crystal & symmetry & case & theory & computed energy band gap [eV] & experiment \\
\hline
tetragonal Sc₅MnCu₄ & P4/mmm & (101) facet, 12.5 Å film & EV93 & 0.00 & - \\
Ag2Cu5 & R-3m & - & EV93 & 0.00 & - \\
cubic Sc₆In₂O & Fm3̄m & - & HSE & 0.00 & - \\
monoclinic Hf₂Zr₂S₅Te₃ & Pm & - & HSE06+D3(BJ) & 0.00 & - \\
tetragonal CdZnSiGeAs₄ & I4̄ & - & HSE & 1.32 & - \\
rhombohedral BaPb₂C₂O₆F₂ & R3̄m & two-dimensional crystal, 3 layers & HSE12s & 5.05 & - \\
Cd3Hg2S2Te3 & R3m & (11-20) surface, 4.4 Å film & GGA-PBEsol & 1.65 & - \\
monoclinic ZrPt₄S₅Se₅ & Cm & two-dimensional crystal, 2 layers & HSE06+D3(BJ) & 1.24 & - \\
tetragonal BaPtIn₃ & P4/nmm & (100) facet, 9.6 Å film & HSE & 0.00 & - \\
orthorhombic Lu₂TiO₅ & Cmcm & - & HSE03 & 4.60 & - \\
cubic TiAl₃ & - & (111) facet, 4.6 Å film & r2SCAN+rVV10 & 0.00 & bulk TiAl3 (phase not stated): band gap = 0 eV (metallic, no gap) \\
trigonal Sr₂Ag₂PBi & P3m1 & (112̄0) facet, 9.3 Å film & N12 & 0.63 & - \\
Hf3N & R-3c & (10-10) surface, 8.0 Å film & HSE12s & 0.00 & - \\
trigonal MgZn₂O₃ & P3̄m1 & (112̄0) facet, 9.0 Å film & r2SCAN+D3(BJ)-ATM & 1.25 & MgZn2O3 (alloy, P63mc): band gap = 3.99 eV (film, optical transmission) \\
PtPdCu2 & Fm-3m & (110) surface, 6.3 Å film & HISS+SOC & 0.00 & - \\
tetragonal BaMg₃La₂ & P4/mmm & - & r²SCAN & 0.00 & - \\